Computed values

Within DFT-HSE06, V7Pd9 (space group I4/mmm) (keeping the Mn7Pd9 lattice) is found to have a density of states within about 0.4 eV of the Fermi level of 0.832 states/eV per atom.
Within SevenNet-0 (machine-learned potential), Zr2AlC MAX phase (space group P63/mmc) is found to have a bulk modulus of 121 GPa.
Within DFT-HSE06, Ni2BiCuIn8 (space group P422) is found to have a volume of 22 Å³ per atom.
Sc2ZrO (space group P63/mmc) was studied in DFT-PBEsol, where its formation energy equals -1.6 eV per atom.
FePdNi3 (space group Cmcm) was studied in PET-OMat-S (machine-learned potential), where its lowest optical phonon at the zone centre (negative if imaginary) equals 104.4 cm⁻¹.
Within DFT-PBEsol, GaBSb2 (space group P-4m2) is found to have a shear modulus (Hill average) of 43.88 GPa, a Young's modulus (Hill average) of 109.5 GPa, an elastic constant C11 of 132.7 GPa, an elastic constant C12 of 29.55 GPa, an elastic constant C13 of 50.03 GPa and an elastic constant C33 of 126.6 GPa.
Sr2LuFeO6 (space group Fm-3m) was studied in MACE-MPA-0 (machine-learned potential) (remark: not the ground state), where its shear modulus (Hill average) equals 62.70 GPa, its Young's modulus (Hill average) equals 160.4 GPa, its elastic constant C11 equals 215.7 GPa, its elastic constant C12 equals 73.67 GPa, its elastic constant C44 equals 57.70 GPa and its Poisson's ratio (Hill average) equals 0.279.
Within DFT (LDA), Hf2MoSe6 (space group C2/m) is found to have a density of states within about 0.2 eV of the Fermi level of 0.603 states/eV per atom, a spin polarisation near the Fermi level of 23.56 % and a largest spin moment on one atom of 0.807 μB.
HfAl8 (space group I4/mmm) was studied in DFT-r2SCAN, where its density equals 4.392 g/cm³, its mean distance to the nearest neighbour equals 2.827 Å, its lattice constant a equals 8.627 Å, its lattice constant c equals 4.006 Å and its mean distance from the Hf site to its 12 nearest neighbours equals 2.883 Å.
ZrPt2Se6 (space group C2/m) was studied in HSE06+D3(BJ), where its calculated band gap equals 0.9 eV.
CsK2Au3Sb2 (space group R-3m) was studied in DFT-PBEsol, where its volume equals 31 Å³ per atom.
Within SCAN+rVV10, Li2MgCl4 (space group Cmmm) is found to have a volume of 19 Å³ per atom.
HgZnSeTe (space group R3m) was studied in DFT-PBEsol, where its bulk modulus equals 51 GPa.
Within r2SCAN0, Bi2VAsO8 (space group I-4) is found to have an onset of strong absorption (10 per μm) of 4.720 eV, a reflectance at 589 nm of 14.59 %, a refractive index at 589 nm of 2.236, an extinction coefficient at 589 nm of 0.000, a refractive index at 193 nm of 2.788 and an extinction coefficient at 193 nm of 0.936.
Within DFT-r2SCAN, Cd5HgS3Te3 (space group Cm) is found to have a formation energy of -0.6 eV per atom.
Within DFT (LDA), CdSn2O2Br2 (space group C2/m) is found to have a mean electron effective mass of 0.39 electron masses.
Within DFT-HSE06, tetragonal strontium stannate (space group I4/mcm) (at 3 GPa) is found to have a calculated band gap of 3.8 eV. As measured, SrSnO3 (Pnma) at ambient pressure has a band gap of 3.9 eV (powder, 295 K, UV-Vis-NIR reflectance).
Within DFT-PBEsol, Ba5SrLa2In8 (space group I4/mmm) (biaxial ε∥ = -1%, (100) plane) is found to have a density of states within about 0.4 eV of the Fermi level of 0.733 states/eV per atom, an energy relative to the unstrained cell of 1.770 meV/atom and a mean in-plane stress, positive in tension of -0.833 GPa.
silver(I) chloride (space group R3m) was studied in DFT-HSE06, where its mean electron effective mass equals 0.34 electron masses. Experimentally, AgCl (Fm-3m) has an electron mass of 0.431 m_e (polaron mass, low temperature, cyclotron resonance).
Eu2GeN2O2 (space group P-3m1) was studied in SevenNet-0 (machine-learned potential), where its elastic constant C44 equals 1.17 GPa and its Poisson's ratio (Hill average) equals 0.427.
Hf2CN4 (space group P-3m1) (+1% biaxial strain in the (0001) plane) was studied in DFT (LDA), where its volume equals 12 Å³ per atom.
MnAu14Sn (space group P4/mmm) was studied in DFT-PBEsol, where its formation energy equals 0.0 eV per atom.
Within MEAM (force field), Ti2Ni3 (space group Cmcm) (+3% uniaxial strain along [100]) (remark: doubtful: it relaxed to a cell whose proportions differ from the given one's by over 8%) is found to have a volume of 13 Å³ per atom.
CoPt4Fe3 (space group I4/mmm) was studied in PET-OMat-S (machine-learned potential) (remark: not the ground state), where its elastic Debye temperature equals 337.8 K.
UPb (space group P4/mmm) was studied in PBEsol+SOC, where its net magnetic moment equals 1.3 μB per atom.
C9H5F3MoO3 (space group P1) (at 2 GPa) was studied in r2SCAN+D3(BJ)-ATM (remark: doubtful), where its hole mass (harmonic mean over directions) equals 7.846 m_e.
Within DFT-r2SCAN, MnPtSn (space group F-43m) (keeping the UPtSn lattice) is found to have a calculated band gap of 0.0 eV.
Within TPSS, KAsTi2O6 (space group Amm2) (at 6 GPa) is found to have a hole mass (harmonic mean over directions) of 1.624 m_e.
PbTa5Ge6 (space group Cmmm) was studied in DFT-r2SCAN, where its calculated band gap equals 0.0 eV.
Mn3CoNi4 (space group P4/mmm) was studied in PBEsol+DMFT, where its largest lasting moment of a d shell in the paramagnet equals 2.309 μB and its largest instantaneous moment of a d shell equals 2.878 μB.
Within DFT-r2SCAN, Mn2CoPt (space group P4/mmm) is found to have a density of states within about 0.2 eV of the Fermi level of 0.621 states/eV per atom, a spin polarisation near the Fermi level of -16.12 % and a largest spin moment on one atom of 3.682 μB.
Within DFT-r2SCAN, EuMg2La (space group Fm-3m) is found to have a net magnetic moment of 1.9 μB per atom.